At the HSE12 level, As1 Bi1 Cd2 Cs2 (P4mm) (remark: doubtful) shows a computed band gap of 0.5 eV. At the LDA level, O2 Sr1 (Pnma) (+1.6% isotropic strain within the (001) plane) shows a computed band gap of 2.4 eV. According to PBEsol, Mg3 Se2 Sn1 Te2 (R3m) (+1.2% isotropic strain within the (11-20) plane) has a computed band gap of 0.3 eV. According to PBEsol+D3(BJ), C5H9NO6S (P-1) (uniaxially strained by -1.5% along [001]) has a computed band gap of 3.0 eV. At the PBEsol level, Cd1 Se5 Sn4 (I4/m) (under 1.5 GPa) shows a computed band gap of 0.0 eV. According to MN12-SX, Al5 Ni1 (P-3m1) has a computed band gap of 0.0 eV. At the r²SCAN+D3(BJ) level, SiS2 (P63/mmc) (remark: doubtful: the gap is so narrow that the bands may be crossed or inverted) shows a computed band gap of 0.0 eV. At the r²SCAN50 level, Ga7 In1 Se5 Te3 (P3m1) shows a computed band gap of 3.3 eV. At the HSE06+D3(BJ) level, Pt2 Se3 Te3 V1 (P3m1) shows a computed band gap of 0.0 eV. At the HSE06 level, Br1 F2 I3 Rb2 (Amm2) (Amm2-ordered, unlike-pair fraction 0%) shows a computed band gap of 2.0 eV. According to GLLB-SC, Pb1 S6 Sn1 Sr4 (C2/m) has a computed band gap of 3.1 eV. At the PBEsol level, C6H14N4O4S2 (P-1) shows a computed band gap of 2.4 eV. At the HSE06 level, C6 Nb1 Si4 W1 (P3m1) shows a computed band gap of 0.0 eV. According to PBEsol, Al1 B2 (P6/mmm) ([11-20]–[1-100] shear strain: +3.6%) has a computed band gap of 0.0 eV. At the rSCAN level, C2 N1 Y6 (C2/m) shows a computed band gap of 0.0 eV. According to SOGGA, Pb3MgTeSSe2 (C2/m) has a computed band gap of 0.6 eV. At the PBEsol level, Mn1 Pt2 Ta1 (I4/mmm) shows a computed band gap of 0.0 eV. At the LDA level, Al3 Cu1 Mo2 (P4/mmm) shows a computed band gap of 0.0 eV. According to HSE06, S1 Te1 W1 (P2/m) (with the lattice vectors of TiSTe) has a computed band gap of 0.0 eV. At the WC level, Ge1 Ni2 Si3 Ti4 (Amm2) (with the lattice vectors of Ti4Pd2Si3Ge) shows a computed band gap of 0.0 eV. At the PBEsol level, Pd1 V4 (Fmmm) (under 12 GPa) shows a computed band gap of 0.0 eV. At the HSE06 level, Ge1 Pb3 S2 Se2 (Cmmm) shows a computed band gap of 0.5 eV. At the HSE06 level, ScVO3 (Pnma) shows a computed band gap of 2.4 eV. At the PBEsol level, Cu1 Ni1 Y1 (Pmma) shows a computed band gap of 0.0 eV. At the HSE06 level, PbHfO3 (P63/mmc) shows a computed band gap of 4.1 eV. Experimentally, PbHfO3 (perovskite, Pbam) has a band gap of 3.4 eV (optical measurement). At the DD-RSH-CAM level, orthorhombic ZnSiN2 (Pna21) (+5.4% shear strain between [100] and [010]) shows a computed band gap of 5.5 eV. At the M08-SO level, Au1 Ca1 La1 S1 Se2 (Cmcm) (under 2 GPa) shows a computed band gap of 4.0 eV. According to AM05, Nb2AlC MAX phase (uniaxially strained by +2.4% along [11-20]) has a computed band gap of 0.0 eV. As measured, unstrained Nb2AlC (P63/mmc) has a band gap of 0 eV (a metal, no gap). According to HSE06, CaCuAs (P-6m2) has a computed band gap of 0.0 eV. According to DD-r²SCANH, Cs1 Po1 (Pbam) (+3% (001) biaxial strain, out-of-plane dimension fixed) has a computed band gap of 1.7 eV. According to GW (G0W0 from PBE), Ge4 Si7 Sn1 (Cm) (remark: doubtful) has a computed band gap of 0.7 eV. According to r²SCAN, Cd1 Mg1 S1 Se1 (Pmm2) has a computed band gap of 2.0 eV.